Computed values

SevenNet-0 (machine-learned potential) predicts that PrAlSn (I41md, no. 109) (+3% biaxial strain parallel to (001)) has a cell volume per atom of 27 Å^3/atom.

PBEsol predicts that SiO2 (C2, no. 5) has a lattice constant a of 6.866 Å, a b-axis lattice constant of 7.669 Å, a lattice constant c of 6.777 Å, a crystallographic density D_x of 2.294 g/cm^3, a mean NN distance of 1.622 Å and an angle β between the conventional lattice vectors a and c of 102.8 degrees. In experiments on SiO2 (amorphous, fused quartz), the density is 2200 kg/m³ (298 K).

HSE06@PBE predicts that Cs2BaPbCl6 (P4/mmm, no. 123) (pressure: 6 GPa) has a computed direct band gap of 2.857 eV.

HSE06@PBE gives InAlSb2 (P3m1, no. 156) (uniaxial strain ∥ [11-20]: +1.5%) a computed direct band gap of 0.904 eV.

GLLB-SC predicts that SnPb4SSe4 (C2/m, no. 12) (remark: doubtful) has a directionally averaged hole effective mass (harmonic mean) of 0.110 m0.

MACE-MPA-0 (machine-learned potential) predicts that KScHf2O6 (Amm2, no. 38) (pressure: 8 GPa) has a cell volume per atom of 13 Å^3/atom.

PBE gives HoMn6Ge6 (P6/mmm, no. 191) a formation enthalpy of -0.3 eV atom⁻¹.

PBEsol predicts that CrNbS4 (Cmmm) (spins alternating (001) planes) has a magnetic moment per atom of 0.0 μB per atom.

PBE gives PCoO3 (P4mm, no. 99) (pressure: 5 GPa) a DOS within ~0.2 eV of E_F of 0.544 states/eV per atom.

PBE0@PBE predicts that CsCa4AsO3 (P-6m2, no. 187) has a computed direct band gap of 3.332 eV.

AM05 gives MoAg (Cmmm) (-3% uniaxial strain along [100]) a computed energy band gap of 0.0 eV.

PBEsol gives HfTi3Si8 (Amm2, no. 38) (-3% biaxial strain parallel to (100)) a first-shell Si bond distance (max.) of 3.072 Å and a lattice strain perpendicular to the (100) planes of 1.841 %.

r2SCAN+D3(BJ) predicts that BaGeAs2 (P3m1) (remark: doubtful) has a DOS within ~0.2 eV of E_F of 0.419 states/eV per atom.

PBE+U gives Cs2MnCo2O4 (Cc) a cell volume per atom of 18 Å^3/atom.

r2SCAN gives SiSn (P63mc, no. 186) a directionally averaged hole effective mass (harmonic mean) of 0.128 m0, an isotropic shear modulus μ (Hill approximation) of 42.37 GPa, a Young's modulus (Voigt–Reuss–Hill average) of 103.9 GPa, an elastic stiffness constant C11 of 126.3 GPa and an elastic stiffness constant C12 of 37.38 GPa.

PBE predicts that TaIrAl2 (I-4m2, no. 119) (uniaxial strain ∥ [110]: -1.2%) (remark: doubtful: it includes the strain energy of another functional's geometry) has an energy difference ΔE with respect to the unstrained lattice of 4.166 meV/atom.

LDA gives hcp Hf (P63/mmc, no. 194) a DOS within ~0.2 eV of E_F of 0.823 states/eV per atom, an average Fermi velocity of 3.413 10⁵ m/s, an isotropically averaged Drude plasma energy of 4.239 eV, an in-plane Drude plasma frequency of 4.157 eV, a Drude ħω_p (c-axis component) of 4.400 eV and an orientation-averaged ρλ product of 13.53 10⁻¹⁶ Ω m².

PET-MAD-S 1.6 (machine-learned potential) gives CdZn4S3Se2 (R3m, no. 160) an elastic stiffness constant C44 of 22.63 GPa, a Voigt-Reuss-Hill Poisson ratio ν_VRH of 0.317, a longitudinal wave speed c_L in a polycrystal of 4.628 km s⁻¹, a transverse acoustic velocity v_T in polycrystalline form of 2.396 km s⁻¹ and a Debye temperature from elastic wave velocities of 285.3 K.

PET-MAD-S 1.6 (machine-learned potential) gives zinc-blende BeO (remark: without LO-TO splitting) a maximum zone-center phonon frequency (no LO-TO splitting) of 735 cm⁻¹. In the lab, BeO (bromellite, P63mc) shows a highest zone-centre phonon of 1097 cm⁻¹ (Raman).

r2SCAN predicts that a 2D sheet of HfPtS2Se2 (strained +3.2% along both in-plane axes) (remark: doubtful) has an electron affinity (EA) of 5.3 eV.

r2SCAN predicts that hexagonal HfB2 has a lowest zone-centre optic mode frequency (negative when imaginary) of 447.4 cm⁻¹.

optB88-vdW predicts that ScInO3 (R3c, no. 161) has an average electron effective mass of 0.41 m0.

PBE predicts that Nd6RuFe6In16 (I4/mmm, no. 139) has a cell volume per atom of 22 Å^3/atom.

PET-MAD-S 1.6 (machine-learned potential) predicts that WMoP3Bi (Cm, no. 8) has a lowest zone-centre optic mode frequency (negative when imaginary) of 97.18 cm⁻¹.

MACE-MPA-0 (machine-learned potential) gives WC-type ZrTe (remark: without LO-TO splitting) a maximum zone-center phonon frequency (no LO-TO splitting) of 189 cm⁻¹.

PBEsol predicts that a 2D sheet of ZrSe2 (uniaxial strain ε_yy = +3%, y in-plane and ⊥ shortest lattice vector) has a computed energy band gap of 0.3 eV.

WC predicts that Ti4PdPt3Sn4 (P-43m, no. 215) has a directionally averaged hole effective mass (harmonic mean) of 0.777 m0.

PBE gives Ca2PbCl6 (P-3m1, no. 164) a crystallographic density D_x of 3.444 g/cm^3, a mean NN distance of 2.906 Å, a lattice constant a of 4.857 Å, a lattice constant c of 11.80 Å and a mean distance between the Cl site and its first-shell neighbors of 3.208 Å.

rev-vdW-DF2 gives Si4C3Ge (Pmm2) (at 8 GPa) a first-shell Si bond distance (max.) of 2.414 Å and a ΔV/V_0 of -8.659 %.

HSE06@PBE gives a 2D sheet of BiNbS2Se2 (strained +4.5% along both in-plane axes) a computed energy band gap of 1.5 eV.

MACE-MPA-0 (machine-learned potential) gives NbTi2Si6 (C222, no. 21) a lowest zone-centre optic mode frequency (negative when imaginary) of 164.2 cm⁻¹.

SevenNet-0 (machine-learned potential) gives FeSb3 skutterudite a longitudinal wave speed c_L in a polycrystal of 3.791 km s⁻¹, a transverse acoustic velocity v_T in polycrystalline form of 1.641 km s⁻¹ and a Debye temperature from elastic wave velocities of 191.8 K. In experiments on FeSb3 (skutterudite, Im-3), the Debye temperature is 245 K (film, from elastic constants, nuclear inelastic scattering).